Calculated properties

ZnBi (space group Pbca), (010) surface, 7.9 Å film; DFT-LDA; EA: 4.35 eV
rock-salt PbTe (space group Fm-3m), (110) surface, 9.3 Å film; WC; EA: 3.92 eV [experiment: PbTe (Fm-3m): electron affinity 4.6 eV (photoemission)]
GeSb2SeTe3, ultrathin sheet, at an in-plane biaxial strain of +1%; DFT (PBEsol) (remark: doubtful); EA: 4.10 eV
ThTe2I2 (space group C2/m), ultrathin sheet, thickness of 3 layers; DFT (PBEsol); EA: 4.45 eV
Sn5S7Se3 (space group Cm), ultrathin sheet, 1L nanosheet; PBE+D3(BJ) (remark: doubtful); EA: 5.23 eV
GaAlPSb (space group R3m), (11-20) surface plane, 6.2 Å thick film; DFT (PBE); EA: 4.84 eV
Nb2AsP (space group Imm2), (010) surface, 3.4 Å film; DFT (PBE); EA: 4.78 eV
Bi2Te2Se (space group R-3m), ultrathin sheet, thickness of 2 layers; PBE+D4; EA: 4.57 eV